According to LAK, half-Heusler LiAlSi has an atomic volume of 17.3 Å³/atom. In the lab, it shows a volume of 17.38 Å³/atom (diffraction).
At the SevenNet-0 (machine-learned potential) level, tetragonal TiHfCO (space group No. 123) shows an incompressibility of 238 GPa.
According to DFT (PBEsol), trigonal YGaN2 (space group No. 156) (ε_biax = -1.5% in the (11-20) plane) has a longitudinal sound velocity vl (polycrystalline) of 5.855 km/s, a polycrystalline transverse sound velocity of 2.605 km/s and a θD from elastic constants of 359.6 K.
According to DFT (PBEsol), cubic YPt2 (space group No. 227) has an atomic volume of 18.3 Å³/atom. As measured, YPt2 (Fd-3m) has a volume of 18.22 Å³/atom (diffraction).